Simulation summary

With optB86b-vdW, we obtain for CGe2PbSi2 (Imm2, orthorhombic) (remark: doubtful: it includes the strain energy of another functional's geometry) a ΔEf of 0.43 eV/atom.
With revPBE, we obtain for AlGaNP (P3m1, trigonal) a calculated band gap of 0.00 eV.
With HSE06@PBE, we obtain for M-yttrium tantalate (C2/c, monoclinic) a calculated band gap of 5.95 eV. Experiment gives it a band gap of 5.0 eV (transmittance).
Calculations on BaZnOS (barium zinc oxysulfide) (Cmcm, orthorhombic) (under uniaxial strain of -2% in the [100] direction) with PBEsol+U yield a calculated band gap of 2.27 eV. In the lab, unstrained BaZnOS (Cmcm) shows a band gap of 3.9 eV (powder, diffuse reflectance).
Calculations on In3GaSe3S (P3m1) (-1.5% biaxial strain in the (0001) plane) with PBE+D3(BJ) yield a conduction-band effective mass of 0.11 m₀.
Calculations on GaInNSb (R3m, rhombohedral) ((0001) biaxial strain, ε = +1%) with PBE yield a density of electronic states g(E) within roughly 0.2 eV on either side of the Fermi level of 0.191 states/eV per atom and an avg. in-plane stress (+ = tension) of 1.206 GPa.
Calculations on B6Mo5 (Cmmm, orthorhombic) (+3% biaxial (010) strain at constant perpendicular cell length) with PBEsol yield a density of electronic states g(E) within roughly 0.4 eV on either side of the Fermi level of 0.448 states/eV per atom, a strain energy per atom of 39.03 meV per atom and an avg. in-plane stress (+ = tension) of 19.88 GPa.
Calculations on Cd3Mg2S4Se (R3m, rhombohedral) with PBEsol yield a conduction-band effective mass of 0.16 m₀.
Calculations on Ge4Si3Sn (P-43m, cubic) ((111) biaxial strain, ε = -0.75%) with PBEsol yield a volume per atom of 22.7 Å3/atom.
Calculations on IrNiSi4 (R-3m, rhombohedral) (under 2 GPa pressure) with PBE yield a volume per atom of 14.4 Å3/atom.
Calculations on Ta3Al5 (Pmmm) with PBE yield a longest Al–neighbour distance in the first coordination sphere of 3.015 Å.
Calculations on Cr4Mo3N8Zr (Cm, monoclinic) with PBEsol yield a unit-cell edge length a of 22.05 Å, a b-axis length of 2.802 Å, a lattice parameter c of 4.854 Å, a crystallographic density Dx of 7.930 g/cm³, an average nearest-neighbor distance ⟨dNN⟩ of 2.046 Å and an interaxial angle β in the conventional cell of 102.5 °.
With PET-OMAD-S (machine-learned potential), we obtain for Ta2WMoP4 (Pmm2) (+0.5% uniaxial strain along [100]) a volume per atom of 14.8 Å3/atom.
With r2SCAN, we obtain for La2PbSc2Si (I4mm, tetragonal) a density of electronic states g(E) within roughly 0.2 eV on either side of the Fermi level of 1.250 states/eV per atom.
With PBEsol, we obtain for Al (aluminum) ((110) biaxial strain, ε = -2.4%) a total DOS at the Fermi energy of 0.394 states/eV per atom, a mean carrier speed at the Fermi energy of 14.65 10⁵ m/s, a strain energy per atom of 6.080 meV per atom and an avg. in-plane stress (+ = tension) of -2.961 GPa.
Calculations on S2Se2TaW (P-6m2, hexagonal) (under 2 GPa pressure) with PBE yield a density of electronic states g(E) within roughly 0.2 eV on either side of the Fermi level of 0.463 states/eV per atom.
Calculations on AlIn2N3 (I-4m2, tetragonal) with PET-MAD-S 1.6 (machine-learned potential) yield a VRH shear modulus G of 76.95 GPa, a modulus of elasticity (Hill average) of 198.9 GPa, an elastic stiffness constant C11 of 287.4 GPa, an elastic stiffness constant C12 of 58.14 GPa, an elastic stiffness constant C13 of 131.1 GPa and an elastic stiffness constant C33 of 222.2 GPa.
Calculations on SnGeSe4 (P2/m) with LDA (VWN) (remark: doubtful) yield a density of electronic states g(E) within roughly 0.2 eV on either side of the Fermi level of 0.189 states/eV per atom.
With PBE, we obtain for an atomically thin sheet of BiSbSeTe2 (+3% uniaxial strain along the shortest lattice vector, other dimensions fixed) a VBM depth below vacuum of 5.21 eV.
With SevenNet-l3i5 (machine-learned potential), we obtain for C2N3Nb5 (R-3m, rhombohedral) ((0001) biaxial strain, ε = +1.2%) a volume per atom of 11.3 Å3/atom.
With vdW-DF2, we obtain for 1T-SSeSn a volume per atom of 28.1 Å3/atom.
Calculations on La3AgGeS7 (P63) (+1% biaxial strain in the (0001) plane) with HSE06@PBE yield a calculated min. direct gap of 3.564 eV. When unstrained La3AgGeS7 (hexagonal, P63) is measured, the band gap is 2.5 eV.
Calculations on TiAl (titanium aluminide) (P-6m2, hexagonal) with PW91 yield a calculated band gap of 0.00 eV. In experiments on TiAl (phase not stated), the band gap is 0 eV (metallic, no gap).
With PBE, we obtain for AlGaO3 (R3c, rhombohedral) a conduction-band effective mass of 0.32 m₀.